Calculated properties

According to PBEsol, TaTi3Si4C8 (R3m) (at 8 GPa) has a mean atomic volume of 11.3 A^3/atom.
At the HSE06 level, WRh2 (I4/mmm) shows a mean atomic volume of 14.2 A^3/atom.
At the vdW-DF-cx level, BiSb2Te3 (P-3m1) shows a mean atomic volume of 32.7 A^3/atom.
At the LDA level, C3S8 (P-1) (at 4.5 gigapascals) shows a mean atomic volume of 15.9 A^3/atom. Experiment gives C3S8 (P-1) at ambient pressure a volume of 20.98 Å³/atom (diffraction).